DFT results

MACE-MPA-0 (machine-learned potential) run on In2AlAs2Sb (space group I-4m2) finished: enthalpy of formation = -0.24 eV atom⁻¹
PET-OMAD-S (machine-learned potential) run on hcp Tc finished: average volume per atom = 14.0 A^3/atom; vs observed: volume = 14.30 Å³/atom (diffraction)
r²SCAN run on MoNbSi (space group P3m1) finished: second-order elastic constant C13 = 167.5 GPa, second-order elastic constant C33 = 262.0 GPa, second-order elastic constant C44 = 78.49 GPa, polarization-averaged intraband plasma energy = 6.077 eV, free-carrier plasma energy in the ab plane = 6.190 eV, Drude plasma energy ħω_p along the c axis = 5.845 eV
PBEsol run on LaAlGe (space group I41md) finished: average volume per atom = 22.8 A^3/atom; vs observed: volume = 23.23 Å³/atom (diffraction)
PBEsol run on fluorite-type AuGa2 finished: second-order elastic constant C44 = 26.48 GPa, Poisson's ratio from the Hill-averaged bulk and shear moduli = 0.398, polycrystalline longitudinal sound velocity = 3.367 km/s, transverse acoustic velocity v_T in polycrystalline form = 1.384 km/s, Θ_D (elastic) = 175.6 K; vs observed: Debye temperature = 192 K (CaF2 type, calorimetric, from 1.4-4.2 K heat capacity, low-temperature calorimetry)
PBEsol run on antifluorite Na2Te, -2.4% biaxial strain parallel to (001) finished: effective mass of electrons = 0.21 m0
PBEsol run on gamma''-NbNi3 (space group I4/mmm) finished: average volume per atom = 11.9 A^3/atom; vs observed: volume = 12.14 Å³/atom (diffraction)
PBEsol on HSE06 bands with spin–orbit coupling run on brucite-type H2CdO2, -2.4% biaxial strain parallel to (0001) finished: one-third of the trace of the electron mobility tensor at 300 K = 116.8 cm²/(V s), mean μ_e in the strained plane at 300 K = 129.0 cm²/(V s), cross-plane electron mobility (normal to the strained plane, 300 K) = 92.48 cm²/(V s)